Computed values

GGA-PBEsol gives the (010) surface of TiSi (Cmmm) (8.2 Å film) a WF of 3.66 eV. PET-MAD-S 1.6 (machine-learned potential) gives a Sb_{Si} center (next to 2 As and 2 P) in ordered BeSiAs1.5P0.5 (No. 6) (1/8 substitution) a substitution energy E_sub of 1.40 eV. r²SCAN gives IrRh2Sn (No. 139) a near-Fermi-level density of states (DOS, window half-width ≈ 0.2 eV) of 1.108 states/eV per atom and a mean carrier speed at the Fermi energy of 2.337 10⁵ m/s. PBE+D3(BJ) gives a sheet of rhombohedral Bi2Se3 (R-3m) (2 layers) an avg. NN distance rNN of 2.903 angstrom, a height difference Δz between the highest and lowest atoms of 16.52 angstrom and an avg. interlayer spacing of 9.509 angstrom. r²SCAN gives the (010) surface of TaAl (Cmmm) (6.3 Å film) a WF of 4.11 eV. MACE-MPA-0 (machine-learned potential) predicts that Mg2TiSiO6 (No. 146) has a shear sound speed (polycrystalline) of 5.166 km/s and a θD from elastic constants of 805.2 K. LDA (VWN) predicts that Ti2NbAl3 (10-10) (No. 164) (thickness t = 15.6 Å) (remark: doubtful: it includes the strain energy of another functional's geometry) has a surface formation energy of 2.17 J/m². r²SCAN gives WGe2 (No. 139) an average volume per atom of 15.1 Å3/atom. SevenNet-0 (machine-learned potential) gives HfZr2CN2 (1 1 0) (No. 107) (thickness t = 4.6 Å) a surface formation energy of 1.25 J/m². HSE06@PBE gives Sn2BiSb3Te8 (No. 8) (remark: doubtful: the step to a band edge, which was taken from another method's bands, may not hold here) a calculated Eg of 0.29 eV. LDA predicts that a Hg_{In} center in ordered In0.5Ga0.5Se0.5Te0.5 (No. 160) (-2.4% biaxial strain in the (0001) plane (indexed on the ordered cell), 14.3% Hg doping) has a calculated widest band gap in the vicinity of the Fermi level of 0.456 eV and a calculated HOMO-LUMO energy gap ΔEHL of 0.000 eV. GGA-PBEsol gives the (110) surface of rock-salt YSb (Fm-3m) (8.7 Å film) a near-Fermi-level density of states (DOS, window half-width ≈ 0.2 eV) of 0.246 states/eV per atom. LDA predicts that a (110) film of HfZrZn (about 9 Å thick) has a WF of 4.34 eV. LDA predicts that Zr3CN2 (10-10) (No. 164) (thickness t = 5.6 Å) (remark: doubtful: it includes the strain energy of another functional's geometry) has a surface formation energy of 3.17 J/m². HSE06@PBE predicts that zinc-blende InP (1 1 0) (thickness t = 12.5 Å) has an EA of 3.83 eV. Measurements on it find an electron affinity of 4.4 eV ((110) face, derived from the photoelectric threshold). GGA-PBEsol predicts that ordered Ga0.5Al0.5P (0 1 0) (No. 26) (thickness t = 6.7 Å) has an avg. NN distance rNN of 2.308 angstrom, a slab thickness between the outermost nuclei of 4.903 angstrom and a shortest interatomic contact of 2.274 angstrom.